orthorhombic Li₂InFeO₄ [F222] | DFT (PBE) (remark: doubtful) | calculated band gap Eg: 0.80 eV
alpha-quartz silicon(IV) oxide, -1.2% uniaxial strain along [0001] | DFT (PBE) (remark: without LO-TO splitting) | highest-frequency Γ mode without LO–TO splitting: 1134 cm⁻¹ [lab value: unstrained SiO2 (P3221): highest zone-centre phonon = 1157 cm⁻¹ (1.5 K, infrared reflectivity fit)]
marcasite-type RuAs2 [Pnnm] | DFT (PBEsol) | calculated band gap Eg: 0.44 eV [lab value: band gap = 0.69 eV (powder, temperature-dependent resistivity)]
rhombohedral Ir₃NiSi₄ [R3] | DFT (PBEsol) | formation energy from the elements: -0.62 eV atom⁻¹
tetragonal FeIr₃PtNi₃ [P-4m2] | PET-OMat-S (machine-learned potential) | bulk modulus B0: 205 GPa
tetragonal SnGe₂Te₃ [I4/mmm] | DFT (PBE) | calculated band gap Eg: 0.23 eV
trigonal PbGe [P-3m1] | PET-MAD-S 1.6 (machine-learned potential) | formation energy from the elements: 0.21 eV atom⁻¹
tetragonal Sr₂CaHf₂O₇ [I4mm], at 4.5 GPa | DFT (PBE) | CBM effective mass: 0.50 m_e